Computed values

[PBEsol] Ga4IrPtSr2 in Amm2, no. 38: formation enthalpy = -0.64 eV atom⁻¹
[SCAN] AlCo4Ni3 in P4/mmm, no. 123: density of states within about 0.2 eV of the Fermi energy = 0.714 states/eV per atom, spin polarisation in the vicinity of the Fermi level = -64.48 %, highest spin moment of any atom = 1.850 μ_B
[HSE06] PbMg2Se2Te in P3m1: theoretical direct gap E_g,dir = 1.983 eV
[r²SCAN] Cu4S3 in I41/amd, no. 141: volume per atom = 19.1 Å³ per atom
[LDA] FeSi5 in I4/mcm, -3% biaxial strain in the (001) plane: density of states within about 0.4 eV of the Fermi energy = 0.501 states/eV per atom
[N12-SX] ZnGeSe3 in R-3: theoretical energy band gap = 0.74 eV
[HSE06] Hf2RePt in P4/mmm: compression modulus = 207 GPa
[r2SCAN+D3(BJ)-ATM] Li10O9Zn4 in P42/nmc, no. 137, +0.5% biaxial strain in the (001) plane: effective mass of electrons = 0.53 m_0
[r²SCAN] Au2In4Sn in I4mm: formation enthalpy = -0.05 eV atom⁻¹
[MACE-MPA-0 (machine-learned potential)] Hg4SSe in R-3m, no. 166 (remark: without LO-TO splitting): highest Γ-point phonon frequency = 100 cm^-1
[HSE06] Mn5B2 in C2/c: magnetic moment per atom = 2.44 μB/atom
[PET-OMat-S (machine-learned potential)] Ga2MnNiRh2Ti2 in P-4m2, no. 115: volume per atom = 13.6 Å³ per atom
[PBEsol] AgO6ScSr2 in Fm-3m, no. 225: theoretical direct gap E_g,dir = 0.517 eV
[HSE06] AlBiCu2Se4 in I-42m, no. 121: volume per atom = 24.9 Å³ per atom
[LDA] CuGe2MnSr in I-4m2, no. 119, +3% uniaxial strain along [001], other dimensions held: energy relative to the unstrained structure = 5.320 meV/atom, uniaxial stress (+ tensile, − compressive) = 2.986 GPa
[HSE12] Ag2Co5Ir in Amm2, no. 38: theoretical energy band gap = 0.00 eV
[MS2] HfO6Pd2 in P-31m, no. 162: harmonic average of the effective mass of holes over crystal directions = 1.405 m_0
[TM] Ba4Hf3O12Sn in P4/mmm, no. 123 (remark: doubtful: it includes the strain energy of another functional's geometry): formation enthalpy = -3.27 eV atom⁻¹
[HSEsol] P3Rh4Sr in P4/mmm, no. 123: theoretical energy band gap = 0.00 eV
[MACE-MPA-0 (machine-learned potential)] Ir3Mn2Zn in P4/mmm, no. 123 (remark: not the ground state): formation enthalpy = -0.20 eV atom⁻¹
[r2SCAN+D3(BJ)] XeF2 in I4/mmm, at 2 GPa: volume per atom = 18.9 Å³ per atom
[r2SCAN+D3(BJ)] C21H12OSe2 in P2/c, no. 13 (remark: doubtful: the cells may differ in a second way, such as a distortion that only some of them made, so their differences needn't come from the stated change): crystallographic density D_x = 1.909 g/cc, lattice parameter a = 16.04 Å, b-axis lattice constant = 6.486 Å, conventional unit-cell parameter β = 100.4 deg
[MGGAC] O1-nickel(IV) oxide, +0.8% uniaxial strain along [1-100] (remark: doubtful): effective mass of electrons = 0.92 m_0
[HSE06] LiBi4Nb3O14 in C2/c: theoretical energy band gap = 3.99 eV [measured: band gap 3.0 eV (UV-visible spectra)]
[LDA] dhcp cobalt metal: density of states within about 0.2 eV of the Fermi energy = 0.940 states/eV per atom, mean Fermi velocity ⟨v_F⟩ = 3.120 10⁵ m/s, spin polarisation in the vicinity of the Fermi level = -61.14 %, highest spin moment of any atom = 1.605 μ_B [measured: Co (phase not stated): ordered moment 1.71 μB (for Co, net of 3d and 4s parts, neutron diffraction)]
[LDA+U] MgZrO3 in P4mm: effective mass of electrons = 0.44 m_0
[PBEsol] cubic CsCdCl3 in Pm-3m: Poisson's ratio ν_H in the Hill approximation = 0.303, polycrystalline longitudinal sound velocity = 3.745 km/s, v_t (polycrystal) = 1.992 km/s, Θ_D (elastic) = 218.1 K
[PBEsol] AlAs2In2Sb in P-3m1, no. 164, -1% biaxial strain in the (0001) plane: theoretical energy band gap = 0.00 eV
[HSE06] Cu4FeSi2S7 in C2 (remark: not the ground state): crystallographic density D_x = 3.865 g/cc, average nearest-neighbour interatomic distance = 2.196 Å, lattice parameter a = 11.62 Å, b-axis lattice constant = 5.350 Å, c-axis lattice parameter = 8.268 Å, conventional unit-cell parameter β = 98.96 deg
[rVV10] PtS4Zr in C2/m, no. 12: formation enthalpy = -1.01 eV atom⁻¹
[PET-OMat-S (machine-learned potential)] Cd5S2Te4Zn in Cm, no. 8, +3% biaxial strain in the (001) plane: energy relative to the unstrained structure = 12.56 meV/atom, mean in-plane stress σ_∥ (positive = tensile) = 2.072 GPa
[r2SCAN+rVV10] Mg3Cu2In2 in R-3m: density of states within about 0.2 eV of the Fermi energy = 0.265 states/eV per atom